First-principles data

| Compound | Symmetry | System | expt. | Theory | Remark | Result |
|---|---|---|---|---|---|---|
| MnRuFeGa | R3m | Zn substituting for Ga, 1 of 8 replaced | - | DFT-PBEsol | - | substitution energy 0.98 eV |
| CaZn | R-3m | - | - | DFT-PBEsol | - | density of states within about 0.2 eV of the Fermi level 0.768 states/eV per atom; mean Fermi velocity 4.712 10⁵ m/s |
| SnHgS2 | P3m1 | Bi substituting for S (site 1 of 2), 1 in 18 | - | DFT-HSE06 | doubtful: it relaxed to a cell whose proportions differ from the given one's by over 8% | substitution energy 2.25 eV |
| ZrTiCu2Si4 | P4mm | neutral Ti monovacancy, 32-atom supercell | - | r2SCAN+SOC | - | density of states within about 0.4 eV of the Fermi level 0.393 states/eV per atom |
| Ti2CuAl3 | P3m1 | neutral Al-on-Ti antisite defect (next to 3 Al, 3 Cu and 6 Ti), 24-atom supercell | - | DFT-r2SCAN | - | density of states within about 0.4 eV of the Fermi level 0.656 states/eV per atom |
| CsLi2H6N3 | Cmcm | - | a = 8.726, b = 11.151, c = 5.445 Å (diffraction, on the paper's own axes) | DFT-r2SCAN | - | lattice constant a 8.675 Å; lattice constant b 11.12 Å; lattice constant c 5.378 Å |
| MgHg2SeTe2 | Cm | (010) surface, 6.8 Å film | - | DFT-r2SCAN | - | electron affinity 3.91 eV |
| CsNa3La2Ru2O12 | P-4m2 | - | - | DFT-PBEsol | doubtful: the cell and its end members may not have kept one structure | energy of mixing from Cs2LaRuO6 and Na2LaRuO6 in the Fm-3m structure -0.143 meV/atom |
| Cs2ZrSe3 | Cmcm | Nb substituting for Zr, 1 of 4 replaced | - | HISS | - | computed widest gap near the Fermi level 2.020 eV; computed gap between filled and empty levels 2.020 eV; net spin moment of the cell 1 μB; largest spin moment on one atom 0.717 μB |
| Ga5P3As2 | Imm2 | - | - | DFT-PBEsol | without LO-TO splitting | top optical phonon 376 cm⁻¹ |
| Co2Ag3Cu | P3m1 | - | - | DFT-HSE06 | - | net moment 0.66 μB per atom |
| Ba2GaAl4Si3 | P-4m2 | - | - | DFT-r2SCAN | - | density of states within about 0.4 eV of the Fermi level 0.334 states/eV per atom |
| Sr2AlO4 | I4/mmm | - | - | MACE-MPA-0 (machine-learned potential) | - | bulk modulus 101 GPa |
| WAlO4 | C2/m | Ge substituting for Al, 1 of 6 replaced | - | r2SCAN-L | doubtful: it includes the strain energy of another functional's geometry | substitution energy 4.50 eV |
| Zr6C2N3O | C2/m | - | - | DFT-HSE06 | - | volume 12.2 Å³ per atom |
| BaRu2Ge2 | Fddd | - | - | DFT-PBEsol | - | density of states within about 0.2 eV of the Fermi level 0.293 states/eV per atom |
| AgCuFe2O4 | P-6m2 | neutral O vacancy (3-fold site), 32-atom cell, from the pure elements | - | r2SCAN+rVV10 | doubtful: it includes the strain energy of another functional's geometry | defect formation energy 3.83 eV |
| Cs4Pb2Cl4I3Br | Amm2 | - | - | BEEF-vdW | - | energy of formation -1.68 eV per atom |
| BaB6 | Pm-3m | (110) surface, 12.0 Å film | BaB6 (Pm-3m): work function = 3.4 eV (thermionic emission) | DFT-PBEsol | - | work function 4.65 eV |
| tau-manganese aluminum | P4/mmm | As substituting for Al, 1 of 16 replaced | - | DFT-PBEsol | - | substitution energy 0.51 eV |
| TiSi2C3 | Cm | neutral Ti monovacancy (site 2 of 2), 48 atoms per supercell, pure elements as reference | - | DFT-PBEsol | - | defect formation energy 5.94 eV |
| famatinite-type Cu3SbSe4 | - | - | - | DFT (LDA) | - | density of states within about 0.4 eV of the Fermi level 0.374 states/eV per atom |
| Nb4RuRhAl6 | P-3m1 | - | - | DFT-PBEsol | - | energy of formation -0.53 eV per atom |
| MnCuGa(11-20) slab | P-6m2 | thickness t = 4.1 Å | - | DFT-HSE06 | - | density of states within about 0.2 eV of the Fermi level 0.430 states/eV per atom; spin polarisation near the Fermi level -38.01 %; largest spin moment on one atom 4.182 μB |
| zirconium ditelluride (ZrTe2) | P6_3mc | 2D form, 2 ML | - | HSE12s | - | density of states within about 0.2 eV of the Fermi level 0.168 states/eV per atom |
| manganese(II) selenide (MnSe) | R-3m | - | - | DFT-r2SCAN | not the ground state; doubtful: the average over energy may be far from the value at the Fermi level itself, and can even change the other way | density of states within about 0.4 eV of the Fermi level 0.430 states/eV per atom |
| RbIrPoO6 | P312 | neutral Cu at an interstitial site, 27-atom supercell | - | r2SCAN-L | - | net spin moment of the cell 5 μB; largest spin moment on one atom 0.895 μB |
| LaCoO3 | R-3c | neutral La vacancy, 40-atom cell | - | DFT-PBEsol | doubtful: the moment doesn't fit the electron count, so bands are partly filled on this k-mesh | density of states within about 0.4 eV of the Fermi level 0.669 states/eV per atom; spin polarisation near the Fermi level -57.31 %; net spin moment of the cell 12.16 μB; largest spin moment on one atom 1.324 μB |
| CuAu-ordered copper aluminum sulfide | - | - | CuAlS2 (chalcopyrite, I-42d): band gap = 3.5 eV | r2SCAN+rVV10 | - | computed widest gap near the Fermi level 1.968 eV; computed gap between filled and empty levels 1.968 eV |
| K3YCl6 | R-3 | - | - | DD-r2SCANH | - | computed band gap 8.91 eV |
| BaSrIr2Rh4In8 | P2/m | - | - | PET-OMat-S (machine-learned potential) | - | energy of formation -0.30 eV per atom |
| RuIr2Co | I-4m2 | Pt substituting for Ru, 20% Pt doping | - | DFT-HSE06 | - | density of states within about 0.4 eV of the Fermi level 0.794 states/eV per atom |